crystal & symmetry & system & theory & remark & result & measured \\
\hline
In$_6$P$_5$As & P$\bar{4}$m2 & - & SevenNet-0 (machine-learned potential) & - & heat of formation -0.22 eV per atom & - \\
Pt$_3$Fe & P4/mmm & (001) plane strained biaxially by +1.5% & CHGNet 0.3.0 (machine-learned potential) & - & strain energy 2.515 meV atom⁻¹; average in-plane normal stress (+ tensile, − compressive) 1.683 GPa & - \\
AlN & - & (0001) plane strained biaxially by -1% & MEAM (force field) & - & V/N 10.3 Å^3/atom & unstrained AlN (P63mc): volume 10.43 Å³/atom (diffraction) \\
TlAsF$_6$ & R$\bar{3}$ & constrained to the KAsF$_6$ lattice & DFT (LDA) & - & hole effective mass (harmonic mean over directions) 3.735 mₑ & - \\
PdPtCo$_2$ & Cmmm & ε_[001] = +1%, uniaxial & DFT-PBE & - & calculated energy gap 0.00 eV & - \\
SiGeO$_4$ & Cmmm & ε_[001] = +3%, uniaxial & RPBE & - & calculated smallest direct gap 2.206 eV & - \\
Cu2ZnSnS4 & I-42m & - & DFT-PBEsol & - & cell parameter a 5.374 Å; cell length c 10.77 Å; crystal density 4.694 g cm⁻³; mean nearest-neighbour distance 2.301 Å; min. Zn–1NN distance 2.335 Å; maximum first-shell Zn–neighbour separation r$_{max}$ 2.335 Å & a = 5.427, c = 10.848 Å (kesterite, powder, X-ray diffraction), density 4.54 g/cm³ (kesterite, powder, measured density, not X-ray, direct density measurement) \\
NbLaPb$_2$O$_6$ & Pmm2 & ε_[001] = -1%, uniaxial & DFT-PBEsol & - & V/N 17.1 Å^3/atom & - \\
RbTeSeO6 & Imma & - & rev-vdW-DF2 & doubtful: it includes the strain energy of another functional's geometry & heat of formation -1.10 eV per atom & - \\
SnZn$_2$SiO$_6$ & R3 & - & GW (G₀W₀@PBE) & - & calculated energy gap 4.26 eV & - \\
Ga$_2$AlInO$_6$ & R3 & ε_[1$\bar{1}$00] = +3%, uniaxial & DFT-PBE & doubtful & hole effective mass (harmonic mean over directions) 2.109 mₑ & - \\
MgO & Fm-3m & -2.4% uniaxial strain along [111] & DFT (LDA) & - & strain energy 6.062 meV atom⁻¹; uniaxial stress (+ tensile, − compressive) -8.577 GPa & - \\
GeSi$_7$ & Pm & - & GFN1-xTB (tight binding) & - & calculated energy gap 0.32 eV & - \\
ScGe$_2$GaSe$_5$ & P3m1 & - & DFT-r2SCAN & doubtful & electronic density of states near the Fermi level (within about 0.2 eV) 0.075 states/eV per atom & - \\
HgAl2Te4 & I-4 & at 4 GPa & DFT-PBEsol & - & cell parameter a 5.900 Å; cell length c 11.50 Å; crystal density 6.347 g cm⁻³; mean nearest-neighbour distance 2.613 Å; min. Te–1NN distance 2.585 Å; maximum first-shell Te–neighbour separation r$_{max}$ 2.759 Å & HgAl2Te4 (defect chalcopyrite (uncertain), I-4) at ambient pressure: a = 6.004, c = 12.11 Å (298 K); HgAl2Te4 (defect chalcopyrite, I-4) at ambient pressure: density 5.81 g/cm³ (structure assignment uncertain) \\
Bi$_3$CoHf$_5$ & P6$_3$/mcm & - & DFT-PBE & - & largest atomic spin magnetic moment 0.000 μB & - \\
TiReS2Te2 & P-6m2 & at 1 GPa & r2SCAN+rVV10 & - & electronic density of states near the Fermi level (within about 0.2 eV) 0.733 states/eV per atom & - \\
HfZrTiN3 & P3m1 & - & PET-MAD-S 1.6 (machine-learned potential) & - & elastic tensor component C$_{44}$ 177.6 GPa; Poisson's ratio ν$_H$ in the Hill approximation 0.239; polycrystalline P-wave velocity 6.770 km/s; polycrystalline transverse sound velocity 3.967 km/s; Debye temperature from elastic constants 586.3 K & - \\
Nb$_2$PbBa$_3$O$_9$ & P6$_3$/mmc & (0001) plane strained biaxially by +1% & DFT-PBEsol & - & strain energy 1.580 meV atom⁻¹; average in-plane normal stress (+ tensile, − compressive) 1.608 GPa & - \\
Ta2S5 & Pmmn & - & HSE06@PBE & - & calculated energy gap 1.69 eV & - \\
SnCsI$_2$Br perovskite & P4/mmm & ε_[100] = +0.75%, uniaxial & DFT-PBEsol & - & strain energy 0.302 meV atom⁻¹; uniaxial stress (+ tensile, − compressive) 0.328 GPa & - \\
Pd$_2$PtCoSi$_4$ & Pm & +1.5% strain along [001], no Poisson relaxation & WC & - & electronic density of states near the Fermi level (within about 0.2 eV) 0.276 states/eV per atom & - \\
C54-TiSi$_2$ & - & ε_[001] = -3%, uniaxial & DFT-PBE & - & electronic density of states near the Fermi level (within about 0.2 eV) 0.344 states/eV per atom; strain energy 16.91 meV atom⁻¹; uniaxial stress (+ tensile, − compressive) -12.85 GPa & - \\
R8 Sn & - & - & PET-OMAD-S (machine-learned potential) & - & incompressibility 39 GPa & Sn (I41/amd): bulk modulus 58.2 GPa (cast) \\